Computed values

- CCr₂N₂Nb (space group P3m1, No. 156), in the NbW₂CN₂ lattice: PBE (remark: doubtful) density of states within about 0.2 eV of the Fermi level 0.470 states/eV per atom
- CsMnO₃Tl (space group Cmcm, No. 63): PBE+U largest spin moment on one atom 2.990 μB
- BInLa₃ (space group Pm3̄m, No. 221), in the La₃InC lattice: PBEsol Poisson's ratio (Hill average) 0.286, longitudinal speed of sound in a polycrystal 3.890 km/s, transverse speed of sound in a polycrystal 2.131 km/s, elastic Debye temperature 233.1 K
- Ge₂Sb₂SeTe₄ (space group Cm, No. 8): PBEsol lattice constant a 13.25 Å, lattice constant b 5.935 Å, lattice constant c 9.318 Å, density 6.237 g/cm³, mean distance to the nearest neighbour 2.800 Å, β of the conventional cell 134.7 °
- GaIn₂N₄Sc (space group Cm, No. 8), pressure: 2.5 GPa: PBEsol volume 13.9 Å³ per atom
- N₂TaW (space group Pmm2, No. 25), (001) biaxial strain, ε = +0.75%: r²SCAN density of states within about 0.4 eV of the Fermi level 0.387 states/eV per atom, energy relative to the unstrained cell 3.024 meV/atom, mean in-plane stress, positive in tension 6.166 GPa
- TaNbN2 (space group P-6m2), +5.4% shear strain between [1-100] and [0001]: vdW-DF-cx density of states within about 0.2 eV of the Fermi level 0.203 states/eV per atom, mean Fermi velocity 4.362 10⁵ m/s, energy relative to the unstrained cell 20.88 meV/atom, shear stress 11.59 GPa
- Mn₂P₂Sr (space group P3̄m1, No. 164): r2SCAN+rVV10 (remark: doubtful: it relaxed to a cell whose proportions differ from the given one's by over 8%) density of states within about 0.2 eV of the Fermi level 0.324 states/eV per atom, spin polarisation near the Fermi level -33.85 %, largest spin moment on one atom 4.307 μB
- MoNb₂S₈V (space group Pm, No. 6): PBE density of states within about 0.4 eV of the Fermi level 0.660 states/eV per atom
- Zn2SSe (space group P3m1), +1% biaxial strain in the (0001) plane: PBE+D3(BJ) hole mass (harmonic mean over directions) 0.345 m_e, energy relative to the unstrained cell 1.512 meV/atom, mean in-plane stress, positive in tension 1.108 GPa
- Si₂TaZr (space group Pmmm, No. 47), pressure: 8 GPa: PBE longest distance from Ta to its first shell of neighbours 2.639 Å, change in volume -5.079 %
- CuAu-type NiPt: r²SCAN density of states within about 0.2 eV of the Fermi level 1.775 states/eV per atom
- Hf₂S₆Zr, free-standing 2D crystal: SCAN electron affinity 5.20 eV
- Zr2Ni (space group I4/mcm), at 1.5 GPa: RPBE density of states within about 0.2 eV of the Fermi level 1.008 states/eV per atom
- beta1-Ni₃Si: PBEsol mean Fermi velocity 1.664 10⁵ m/s
- Al₈CuNi₆Pt (space group Pmmm, No. 47), uniaxially strained by -0.5% along [001]: PBE density of states within about 0.4 eV of the Fermi level 0.351 states/eV per atom
- IrPt (space group Pm-3m): MACE-MPA-0 (machine-learned potential) volume 15.6 Å³ per atom
- CoFe₂Pt (space group Pmmm, No. 47): SevenNet-0 (machine-learned potential) bulk modulus 147 GPa
- C₂Fe₃Ta₆V₃ (space group Imm2, No. 44): PBE volume 13.7 Å³ per atom
- Cl₄MnNa₂ (space group Pbam, No. 55), uniaxially strained by -3% along [001]: SevenNet-l3i5 (machine-learned potential) volume 22.9 Å³ per atom; vs experiment: unstrained Cl4MnNa2 (Pbam): volume 22.66 Å³/atom (diffraction)
- Ru5Cu2Al7 (space group P4/mmm), +2.4% biaxial strain in the (001) plane: PBEsol (remark: doubtful: the average over energy may be far from the value at the Fermi level itself, and can even change the other way) density of states within about 0.4 eV of the Fermi level 0.483 states/eV per atom
- Mn2ZrTiO6 (space group R3), +3.6% biaxial strain in the (0001) plane: LDA+U (remark: not the ground state) largest spin moment on one atom 4.599 μB
- In₂SSe (space group R3m, No. 160): PBE+D3(BJ) volume 27.7 Å³ per atom
- Ir4GeSi (space group P-6m2): PBE density 16.78 g/cm³, mean distance to the nearest neighbour 2.535 Å, lattice constant a 4.232 Å, lattice constant c 5.546 Å, mean distance from the Ir site to its first shell of neighbours 2.760 Å
- Ge₄NiPt₃Ti₄ (space group R3m, No. 160): optB88-vdW calculated smallest direct gap 1.190 eV
- InTe, free-standing 2D crystal: PET-OMAD-S (machine-learned potential) lowest optical phonon at the zone centre (negative if imaginary) 30.02 cm⁻¹
- cuprite Cu₂O, (111) biaxial strain, ε = +2.4%: revPBE+D3 energy relative to the unstrained cell -1.412 meV/atom, mean in-plane stress, positive in tension -0.758 GPa
- Y2O3 (space group Pbcn): PBEsol volume 13.8 Å³ per atom; vs experiment: Y2O3 (Ia-3): volume 14.89 Å³/atom (diffraction)
- CHf₂N₄Ti₃ (space group R3̄m, No. 166): rSCAN (remark: doubtful: it includes the strain energy of another functional's geometry) formation energy -1.80 eV per atom
- BInN₂ (space group P3m1, No. 156): LDA formation energy -0.13 eV per atom
- MnFe2Ni3 (space group P4/mmm), -0.5% biaxial strain in the (001) plane: PBEsol magnetic moment 1.28 μB per atom
- Ge₂HfNbO₈ (space group C222, No. 21), uniaxially strained by -2.4% along [010]: PET-OMat-S (machine-learned potential) energy relative to the unstrained cell 3.494 meV/atom, uniaxial stress, positive in tension -3.680 GPa